DFT results

* Sr2ZrHfO6 [P4/mmm]: r2SCAN meta-GGA calculated band gap 4.02 eV
* high-temperature clinoenstatite (MgSiO3) [C2/c]: RPBE calculated band gap 5.14 eV; vs measured: MgSiO3 (enstatite, Pbca): band gap = 8.8 eV (300 K, normal-incidence specular reflectance)
* L10 FeNi [P4/mmm]: LAK cell volume per atom 11.9 Å³ per atom; vs measured: volume = 11.49 Å³/atom (diffraction)
* Sn3ZnSeTe3 [R3m]: DFT (PBE) calculated Eg (direct) 0.660 eV
* ZnHfO3 [Cm]: DFT (PBE) density 7.597 g/cc, average distance from each atom to its closest neighbor 1.981 Å, lattice parameter a 14.04 Å, lattice parameter b 3.228 Å, c lattice constant 5.823 Å, interaxial angle β in the conventional cell 104.7 deg
* EuCu3Al7 [R-3c]: PBE+U E_f -0.23 eV atom⁻¹
* Li5PS4Cl2 [Amm2], -0.75% uniaxial strain parallel to [010]: HSE06 hybrid DFT calculated band gap 3.93 eV
* SnSeTe, sheet: DFT (PBEsol) (remark: doubtful) WF 5.30 eV
* KNaFe4As4 [Cmmm], moments aligned ferromagnetically: DFT (PBE) E_f -0.26 eV atom⁻¹
* HfPtS4 [P2/m]: DFT-LDA electron band mass 0.42 mₑ
* InLi7O4 [C2/m]: DFT (PBE) E_f -1.43 eV atom⁻¹
* LiF [Fm-3m]: PET-OMAD-S (machine-learned potential) cell volume per atom 8.0 Å³ per atom; vs measured: volume = 8.17 Å³/atom (diffraction)